First-principles data

crystal  symmetry  system  functional  remark  electron work function [eV]  experiment
PtPd<sub>3</sub>Ag<sub>2</sub>  -  (001)-oriented film, slab thickness of about 8 Å, indexed in the ordered cell, Ag atoms nearest the surface replaced with Cd  HSE06  -  4.37  -
PtNiO2  R-3m  (11-20) surface, 8.5 Å film  PBEsol  not the ground state  4.85  -
Mg<sub>3</sub>La<sub>3</sub>PdIn<sub>2</sub>  P-62m  (10-10) facet, 6.6 Å thin film  HSE06  -  2.64  -
SrAgO<sub>2</sub>  C2/m  (110) facet, 14.3 Å thin film  TASK  -  5.05  -
MnAg<sub>3</sub>S<sub>4</sub>  I-42m  (100) facet, 14.0 Å thin film  r2SCAN  -  5.90  -
RuPt  P4/nmm  (110) facet, 7.6 Å thin film  BEEF-vdW  -  5.46  -
Fe<sub>6</sub>Co  R-3m  (0001) facet, 17.0 Å thin film  HSE06  -  3.36  -
tantalum diselenide (TaSe<sub>2</sub>)  R-3m  atomically thin sheet, 1L  optB88-vdW  -  4.95  TaSe2 (P63/mmc): work function = 5.5 eV (film, 4 layers, in-situ ultraviolet photoemission)
TaWCN  P-6m2  (11-20) facet, 4.4 Å thin film  HSE06  -  4.35  -
ScAgGe  P-6m2  (11-20) surface, 10.8 Å film  vdW-DF-cx  -  4.00  -
Hf4Sb2AsP  P-3m1  (11-20) surface, 5.7 Å film  HISS  -  4.10  -
RuAl<sub>8</sub>  I4/mmm  (100) facet, 12.6 Å thin film  HSE06  -  3.88  -
Mo3CrC4  Imm2  (100) surface, 7.1 Å film  PBEsol  -  4.34  -
CaAuAl  P4/nmm  (100) facet, 15.0 Å thin film  r2SCAN  -  3.48  -
Co<sub>2</sub>Ag<sub>2</sub>Cu  -  (001)-oriented film, around 11 Å in thickness, indices relative to the ordered structure's axes  PBEsol  -  4.50  -
Cr<sub>3</sub>Rh<sub>4</sub>  C2/m  (001) facet, 11.6 Å thin film  PBEsol  -  4.29  -